DFT results

[r2SCAN+rVV10] Na12LiTl6 [R-3, #148]: compression modulus = 16 GPa
[r2SCAN+rVV10] Na8Cd [I4/mmm, #139], (210) face: surface energy per unit area = 0.30 J m-2
[full matrix elements in PBEsol, on HSE06's bands] CdBeS2 [I-42d], carriers: electrons: μ_n computed using full matrix elements = 230 cm2/V·s
[r2SCAN, with independent particles] TiMoAs2 [P-3m1, #164]: imaginary part of the film's refractive index at 365 nm = 2.19, n (film, λ = 365 nm) = 2.47
[rev-vdW-DF2] AuSCl [P-1]: calculated band gap = 0.39 eV
[Boltzmann equation in r2SCAN] Sr2YNbO6 [P21/c, #14]: coherence fraction κ_C/(κ_P + κ_C) at 300 K from r2SCAN BTE calculations = 18.00 %, highest-to-lowest directional ratio of lattice thermal conductivity κ_l at 300 K obtained by solving the BTE with r2SCAN force constants = 1.11, minimum over directions of the lattice thermal conductivity κ_l at 300 K from r2SCAN Boltzmann transport = 2.72 W m-1 K-1, average frequency-normalised phonon linewidth at 300 K (Boltzmann transport, r2SCAN) = 3.40 %, Tr(κ_L)/3 (r2SCAN, T = 300 K) = 2.84 W m-1 K-1
[r2SCAN with independent particles and HSE06's gap, at long wavelengths] Na4CdP2 [R-3m, #166]: zero-frequency birefringence at the independent-particle level = 0.590, long-wavelength refractive index (IPA) = 2.39
[r2SCAN+rVV10] KHg2Cl5 [P21/m, #11]: formation energy = -1.21 eV per atom
[isotropic Eliashberg theory in r2SCAN] NaZnGa [Imm2, #44]: r2SCAN-based isotropic Migdal–Eliashberg critical temperature corrected for spin-orbit interaction where applicable = 0.1 K
[HSE06 with spin-orbit coupling where it matters, over all directions] Gd2MoO6 [C2/c] (remark: without spin-orbit coupling): CBM effective mass = 10.57 m_e
[r2SCAN meta-GGA] rock-salt BeO: calculated band gap = 9.49 eV [observed: BeO (wurtzite, P63mc): band gap = 10.6 eV]
[Meep, on r2SCAN] LaIrO5 [P-1]: contrast for dense lines and spaces on the mask = 100 %, mask-induced best-focus difference between two pitches = 15.9 nm
[r2SCAN+U] Cr5(PO4)4 [P-1, #2]: formation energy = -2.35 eV per atom
[r2SCAN+U] MnPa4O10 [I4/m, #87] (remark: the magnetic order is undecided): magnetic moment = 0.20 μB/atom
[r2SCAN+rVV10] Hg2SnGeAs4 [I-4, #82]: V/N = 26.5 Å³ per atom
[r2SCAN meta-GGA] LaCoSi3 [I4mm, #107], (112) face, spin polarization neglected: surface energy per unit area = 1.28 J m-2
[an optimally tuned hybrid (PBE-based, with a spin-orbit correction)] CuIn3Se5 [P1, #1]: calculated energy difference ΔE_g between the smallest direct and fundamental band gaps using the optimally tuned (OT) hybrid = 0.00 eV
[Boltzmann equation in r2SCAN+rVV10] Ag2SnTe2Se [Cmc21]: mean relative phonon linewidth at 300 K (dispersion-corrected r2SCAN) = 8.0 %
[Eliashberg theory (on r2SCAN's linear response, with PBEsol's spin-orbit correction)] Y3IrO [Cmcm]: r2SCAN electronic specific heat coefficient γ, including any spin-orbit correction = 6.93 mJ/(mol K²), anisotropic Migdal–Eliashberg critical temperature T_c (r²SCAN, SOC-corrected where applicable) = 0.0 K, electron-phonon mass enhancement parameter λ = 0.34, T_c (isotropic Migdal–Eliashberg) = 0.0 K, product λ⟨ω²⟩ of EPC constant and mean square phonon frequency in r2SCAN, with any SOC correction = 93 meV², logarithmic average phonon frequency ω_log in r2SCAN, including any spin-orbit correction = 12.7 meV
[r2SCAN meta-GGA] NiGeS [Pca21, #29]: calculated density = 6.11 g cm⁻³, energy relative to competing phases = 11 meV atom⁻¹, cohesive energy of the solid = 4.24 eV per atom
[r2SCAN meta-GGA] Mg4AgZn [I422, #97]: N(E_F) = 0.29 per eV per atom
[Boltzmann equation in r2SCAN] Mg2Al3CrS8 [R-3m, #166] (remark: without scattering by spins): highest-to-lowest directional ratio of lattice thermal conductivity κ_l at 300 K obtained by solving the BTE with r2SCAN force constants = 1.20, minimum over directions of the lattice thermal conductivity κ_l at 300 K from r2SCAN Boltzmann transport = 11.52 W m-1 K-1, Tr(κ_L)/3 (r2SCAN, T = 300 K) = 12.27 W m-1 K-1
[r2SCAN, from the optical spectrum] La2Pd4GaGe3 [P-4m2, #115]: plasma frequency of the conduction electrons = 4.29 eV
[Boltzmann equation in r2SCAN] Zn2SnS4 [I-42m, #121]: coherence fraction κ_C/(κ_P + κ_C) at 300 K from r2SCAN BTE calculations = 0.67 %, highest-to-lowest directional ratio of lattice thermal conductivity κ_l at 300 K obtained by solving the BTE with r2SCAN force constants = 1.55, minimum over directions of the r2SCAN lattice thermal conductivity (LTC) at 300 K = 8.50 W m-1 K-1, average frequency-normalised phonon linewidth at 300 K (Boltzmann transport, r2SCAN) = 1.16 %, orientation-averaged phonon thermal conductivity at 300 K from r²SCAN Boltzmann transport calculations = 10.00 W m-1 K-1